How well do first-principles methods describe Na3VO2S2 (Pbca)?

### Volume
| source | value | notes |
|---|---|---|
| r2SCAN | 18.83 Å³/atom | calculated |
| measured | 19.02 Å³/atom | diffraction |